Calculated properties

Cd7HgSeTe7 (Pmm2, #25)
functional: r2SCAN
E_form: -0.53 eV per atom

Cd8S5Se2Te (P3m1, #156)
functional: Stillinger-Weber (force field)
elastic modulus C44: 31.94 GPa
Poisson's ratio (Hill): 0.249
longitudinal sound velocity v_l (polycrystalline): 4.422 km s⁻¹
transverse sound velocity v_t of the polycrystalline aggregate: 2.558 km s⁻¹
elastic Debye temperature θ_D: 283.3 K

Ti6Y2N (P-3m1, #164)
functional: HSE06
average volume per atom: 18.8 Å3/atom

Mg2Hf2SbAs (Cmcm)
functional: r2SCAN
density of states within about 0.4 eV of the Fermi energy: 0.403 states/eV per atom

Fe3Ge (Pm-3m), spins up-up-down
functional: optB86b-vdW+SOC
total magnetic moment per atom: 0.44 μ_B/atom
observed: Fe3Ge (cubic L1_2 (ε1), Pm-3m): saturation moment per atom 1.65 μB (0 K)

LiMnAu2 (Fm-3m, #225), up-up-down-down antiferromagnetic order
functional: r2SCAN
density of states within about 0.4 eV of the Fermi energy: 0.373 states/eV per atom
maximum local spin moment: 4.120 μ_B

Sr2TiRuO6 (Fm-3m, #225)
functional: PBEsol
E_form: -2.59 eV per atom

Co2PdNi3 (P2/m)
functional: EAM (force field)
lowest ω_opt(Γ) (< 0 if imaginary): 89.28 cm-1

PbGeSi4N8 (I-4)
functional: rSCAN
E_form: -0.61 eV per atom

YMn2C2 (I4/mmm), spins ferromagnetic
functional: RPA@PBEsol
remark: doubtful: it includes the strain energy of another functional's geometry
E_form: -0.21 eV per atom

C20H8N2S4 (P21, #4), pressure: 4.5 GPa
functional: HSE06+D3(BJ)
calculated minimum direct energy gap: 2.260 eV
harmonic mean of the directional hole effective masses: 1.291 m0

Ru3CoNiCu5 (P4mm, #99), pressure: 8 GPa
functional: HSE06
total magnetic moment per atom: 0.67 μ_B/atom

Ga5P2AsSb2 (I-4m2, #119)
functional: mTASK
harmonic mean of the directional hole effective masses: 0.160 m0

SnPtS4 (I41md), on the lattice of TiPtS4
functional: r²SCAN-L
density of states within about 0.4 eV of the Fermi energy: 0.440 states/eV per atom

TiHf2VO8 (C222, #21), under biaxial strain of +2% in the (100) plane
functional: WC
density of states within about 0.4 eV of the Fermi energy: 0.274 states/eV per atom
spin polarization P close to the Fermi level: 94.97 %
maximum local spin moment: 0.929 μ_B

Ca4H6BrCl (C2/m, #12), under uniaxial strain of +3% in the [010] direction, other dimensions fixed
functional: HSE06
mean nearest-neighbour (NN) spacing: 2.433 Å
smallest first-neighbour distance of chlorine: 3.036 Å
distance from chlorine to the furthest atom in its first coordination sphere: 3.345 Å

ZrSPo (Pnma, #62)
functional: r²SCAN+D3(BJ)
E_form: -1.32 eV per atom

GeSc4STe6 (P-3m1, #164)
functional: LDA (VWN)
remark: doubtful: the gap is so narrow that the bands may be crossed or inverted
calculated E_g: 0.09 eV

Au2AgCu2Ga2 (C2/m, #12)
functional: PET-OMAD-S (machine-learned potential)
E_form: -0.10 eV per atom

Bi2WO6 (Aea2, #41), under biaxial strain of -4.5% in the (001) plane
functional: HSE06
calculated E_g: 3.21 eV

Sr2Mn4Si3Ge (Amm2), at 2 GPa
functional: PBEsol
distance from silicon to the furthest atom in its first coordination sphere: 2.347 Å
volume strain ε_V: -2.343 %

LaMnAl6 (P4/mmm, #123), with the lattice vectors of SrMnAl6
functional: PBEsol
mean nearest-neighbour (NN) spacing: 2.632 Å
⟨d_NN⟩ (La site, 16-fold coordination): 3.432 Å

AgSiBi2Te4 (P2/m), at 2 GPa
functional: PET-MAD-S 1.6 (machine-learned potential)
average volume per atom: 28.3 Å3/atom

wurtzite InAs, under biaxial strain of +1.6% in the (10-10) plane
functional: r2SCAN
E_strain: 4.698 meV per atom
mean in-plane stress σ_∥ (positive = tensile): 1.637 GPa

fcc Rn
functional: HSE06+D3
elastic modulus C44: 1.37 GPa
Poisson's ratio (Hill): 0.267

La2AgAuSn4 (Amm2, #38)
functional: HSE06
calculated E_g: 0.00 eV

W2Mo2Se3Te5 (Cm, #8), pressure: 8 GPa
functional: HSE06
calculated minimum direct energy gap: 1.331 eV

MoPtTe4 (P-6m2, #187)
functional: LDA
density of states within about 0.2 eV of the Fermi energy: 0.476 states/eV per atom

RbKNaAgF6 (F-43m, #216)
functional: r2SCAN
average volume per atom: 15.6 Å3/atom

Al2Se3S2 (Cm, #8), under uniaxial strain of +2% in the [010] direction, other dimensions fixed
functional: PBEsol
effective mass of electrons: 0.63 m0

TiTe3 (P21/m, #11), +1.5% [100] uniaxial strain
functional: v2-sregTM
density of states within about 0.2 eV of the Fermi energy: 0.351 states/eV per atom

Y3GaO6 (Cmc21, #36), pressure: 2.5 GPa
functional: DD-RSH-CAM
calculated minimum direct energy gap: 6.906 eV
median energy of optical transitions: 12.44 eV
observed: Y3GaO6 (Cmc21) at ambient pressure: band gap 5.49 eV (powder, UV-visible absorption)